DFT results

C2Ge2Mn3V (P3m1, #156)
functional: PET-OMat-S (machine-learned potential)
volume: 11 Å³ per atom

TiWC2 (R3m)
functional: hybrid DFT (HSE06)
volume: 10 Å³ per atom

ScNbO4 (C2/c), on the lattice of LuNbO4
functional: optPBE-vdW
computed band gap: 3.3 eV
experiment: ScNbO4 (P2/c): optical gap 4.8 eV (from a fit with excitons, not a Tauc plot, at room temperature, by diffuse reflectance, on a powder)

Co2Fe3 (C2/m), -1.2% biaxial strain in the (001) plane
functional: PET-OMat-S (machine-learned potential)
volume: 11 Å³ per atom

Mo2WSi6 (C222)
functional: hybrid DFT (HSE06)
remark: without LO-TO splitting
highest zone-center phonon: 437 cm⁻¹

InIr2Ta (I4/mmm, #139)
functional: BLYP
formation energy: -0.3 eV per atom

AlCLi (F-43m, #216)
functional: DFT (PBEsol)
elastic constant C44: 120.6 GPa
Poisson's ratio (Hill average): 0.112
longitudinal speed of sound in a polycrystal: 11.10 km/s
transverse speed of sound in a polycrystal: 7.336 km/s
elastic Debye temperature: 1119 K

CdMg3S4 (R-3m, #166)
functional: DFT (r2SCAN)
lowest optical phonon at the zone centre (negative if imaginary): 82.43 cm⁻¹
mean electronic relative permittivity: 5.472
long-wavelength refractive index (mean over directions): 2.339
birefringence (extraordinary less ordinary index): -0.002